Ba3Al2In4 [C2/m], pressurized to 6 GPa by DFT-HSE06 => volume 28.3 Å³ per atom
NbMo3 [P2_1/m] by DFT-PBEsol => volume 16.2 Å³ per atom
ordered In0.125Al0.875As0.875P0.125 [Cm] by DFT-r2SCAN => volume 23.2 Å³ per atom
MgPb4SSe4 [I4/m] by PET-MAD-S 1.6 (machine-learned potential) => volume 27.4 Å³ per atom
Na2PdO3 [C2/m] by DFT-PBEsol => volume 11.1 Å³ per atom
Ta3Ti2W3 [Immm] by DFT-HSE06 => volume 16.9 Å³ per atom
AgZn5 [Cmmm] by DFT-PBEsol => volume 14.4 Å³ per atom
Zr4SiN5 [R-3m], pressurized to 2 GPa by CHGNet 0.3.0 (machine-learned potential) => volume 11.3 Å³ per atom
HfNb2Si2C5 [P3m1] by PET-OMat-S (machine-learned potential) => volume 13.2 Å³ per atom
ZrTaMo2S8 [Pmm2] by r2SCAN+rVV10 => volume 19.5 Å³ per atom
ScNiBi2 [P4/nmm], pressurized to 0.5 GPa by DFT-r2SCAN => volume 22.2 Å³ per atom
TiNbN2 [P4/mmm], biaxially strained by -0.8% in the (001) plane by mBEEF => volume 9.9 Å³ per atom
ordered Na0.5Li0.5CaCl3 [R3] by DFT-HSE06 => volume 25.2 Å³ per atom
AgZn2GaO4 [I-42m] by DFT-HSE06 => volume 12.8 Å³ per atom
C22H12S4 [P-1] by r2SCAN+rVV10 (remark: doubtful: the cell isn't fully relaxed) => volume 10.7 Å³ per atom [lab value: volume 10.92 Å³/atom (93 K, diffraction)]
C18H8N4O2 [C2/m], pressurized to 4 GPa by r2SCAN+D3(BJ) => volume 8.3 Å³ per atom [lab value: C18H8N4O2 (C2/m) at ambient pressure: volume 10.04 Å³/atom (296 K, diffraction)]